{"formula": "B1 Mg2 O6 V1", "sg": "R3", "xc": "GW (G0W0@PBE)", "calculated lowest direct bandgap [eV]": 5.312}
{"formula": "Pb3 Se2 Sn1 Te2", "sg": "Pm", "xc": "HSE06@PBE", "remark": "doubtful: the step to a band edge, which was taken from another method's bands, may not hold here", "calculated lowest direct bandgap [eV]": 0.578}
{"formula": "Hf2 S2 Se1 Te1", "case": "two-dimensional crystal, strained +1% along both in-plane axes", "xc": "HSE06@PBE", "calculated lowest direct bandgap [eV]": 1.653}
{"formula": "Al5 As4 P1", "sg": "R3m", "case": "+2% equibiaxial strain in (0001)", "xc": "PBE", "calculated lowest direct bandgap [eV]": 1.546}
{"formula": "KLaTi2O6", "sg": "P4/mmm", "case": "-2.4% biaxial strain in the (001) plane", "xc": "HSE06", "calculated lowest direct bandgap [eV]": 3.659}
{"formula": "hafnium sulfide HfS2", "case": "two-dimensional crystal, uniaxial ΔL/L_0 = +1.5% along the in-plane direction orthogonal to a shortest lattice vector", "xc": "HSE06", "calculated lowest direct bandgap [eV]": 2.862}
{"formula": "GeBiSbSe4", "sg": "R3m", "xc": "optB88-vdW", "calculated lowest direct bandgap [eV]": 0.217}
{"formula": "Ge1 N8 Si4 Zr1", "sg": "R3m", "case": "-1% equibiaxial strain in (11-20)", "xc": "GFN1-xTB (tight binding)", "calculated lowest direct bandgap [eV]": 1.589}
{"formula": "titanium tungsten oxide TiWO5", "sg": "I4mm", "xc": "PBEsol", "calculated lowest direct bandgap [eV]": 0.696}
{"formula": "Al2NP", "sg": "P3m1", "case": "at 20 GPa", "xc": "PBE0", "calculated lowest direct bandgap [eV]": 1.031}
{"formula": "GaAlS3", "sg": "Cc", "case": "+0.75% biaxial strain in the (001) plane", "xc": "GLLB-SC", "calculated lowest direct bandgap [eV]": 4.045}
{"formula": "Ga1 O8 P2 Sc1", "sg": "P-4", "case": "+1% equibiaxial strain in (001)", "xc": "HSEsol", "calculated lowest direct bandgap [eV]": 6.803}
{"formula": "chalcopyrite ZnGeAs2", "sg": "I-42d", "xc": "PBEsol", "remark": "doubtful: the gap is so narrow that the bands may be crossed or inverted", "calculated lowest direct bandgap [eV]": 0.144, "observed": "band gap 1.15 eV (chalcopyrite, 300 K)"}
{"formula": "tantalum oxide Ta2O5", "sg": "Pmmn", "xc": "HSE06@PBE", "calculated lowest direct bandgap [eV]": 4.552, "observed": "Ta2O5 (Amm2): band gap 4.0 eV (powder, diffuse reflectance)"}
{"formula": "Bi1 Ge2 Sb3 Te8", "sg": "Cm", "case": "uniaxially strained by -2.4% along [100]", "xc": "PBE+rVV10L", "remark": "doubtful: the gap is so narrow that the bands may be crossed or inverted", "calculated lowest direct bandgap [eV]": 0.141}
{"formula": "strontium copper oxide SrCu2O2", "sg": "I41/amd", "case": "-1.6% equibiaxial strain in (001)", "xc": "revPBE+D3(BJ)", "calculated lowest direct bandgap [eV]": 1.798, "observed": "SrCu2O2 (I41/amd): band gap 3.2 eV (p-type)"}
{"formula": "manganese hafnium titanium oxide Mn2HfTiO6", "sg": "R3", "case": "+1% equibiaxial strain in (0001)", "xc": "HSE06", "calculated lowest direct bandgap [eV]": 2.907, "maximum site-projected spin moment [Bohr magnetons]": 4.476}
{"formula": "Ga4As3F3", "sg": "C2", "xc": "PBE", "remark": "doubtful: the gap is so narrow that the bands may be crossed or inverted", "calculated lowest direct bandgap [eV]": 0.091}
{"formula": "indium aluminum arsenide InAl2As3", "sg": "P3m1", "case": "uniaxially strained by +0.8% along [0001]", "xc": "GW (G0W0@PBE)", "calculated lowest direct bandgap [eV]": 1.264}
{"formula": "zinc-blende GaAs", "sg": "F-43m", "xc": "WC", "remark": "doubtful: the gap is so narrow that the bands may be crossed or inverted", "calculated lowest direct bandgap [eV]": 0.033, "observed": "band gap 1.42 eV (300 K, bulk)"}
{"formula": "sodium antimonide Na3Sb", "sg": "P63/mmc", "case": "in the Na3As lattice", "xc": "HSEsol", "calculated lowest direct bandgap [eV]": 1.510, "observed": "Na3Sb (hexagonal, Na3As type, P63/mmc): band gap 1.1 eV (n-type)"}
{"formula": "CuAu-ordered Ga2PAs", "sg": "P-4m2", "xc": "GW (G0W0@PBE)", "calculated lowest direct bandgap [eV]": 1.895, "observed": "GaP0.5As0.5 (alloy, F-43m): smallest direct gap 2.04 eV (polycrystal, 1e+17 carriers per cm³, 300 K, electroreflectance)"}
{"formula": "beta-Cu2HgI4", "sg": "I-42m", "case": "-1.2% uniaxial strain along [110]", "xc": "HSE06", "calculated lowest direct bandgap [eV]": 1.647, "observed": "Cu2HgI4 (I-42m): band gap 1.96 eV (film, optical measurement)"}
{"formula": "H2CdO2", "sg": "P-3m1", "case": "-2.4% biaxial strain in the (0001) plane", "xc": "PBEsol+D3(BJ)", "calculated lowest direct bandgap [eV]": 1.961}